Calculated properties

ordered Mg0.2Zn0.8O (space group #82) by DFT-PBEsol → lattice constant a 7.207 Å, lattice constant c 4.559 Å, density 5.129 g/cm³, mean distance to the nearest neighbour 1.970 Å, shortest distance from Zn to its first shell of neighbours 1.973 Å, longest distance from Zn to its first shell of neighbours 1.979 Å
NbSe2, sheet by DFT-r2SCAN → density of states within about 0.2 eV of the Fermi level 0.894 states/eV per atom
ordered Zn0.75Hg0.25Se (space group #6) by DFT-PBEsol → hole mass (harmonic mean over directions) 0.136 m_e
ZrSnSe4, freestanding sheet, biaxially strained in plane by -0.75% by DFT-HSE06 → theoretical smallest direct gap 1.013 eV
CoRu (space group Cmcm) by DFT-PBEsol → volume 11.7 Å³/atom
wurtzite zinc sulfide by HSE06@PBE → theoretical band gap 3.23 eV [expt.: band gap 3.91 eV (2H, 2 K, gap at Gamma)]
K3W4O12 (space group #229) by DFT-r2SCAN → volume 12.4 Å³/atom
Ti3Al (space group P63/mmc) by DFT-r2SCAN → volume 16.6 Å³/atom [expt.: volume 16.72 Å³/atom (300 K, diffraction)]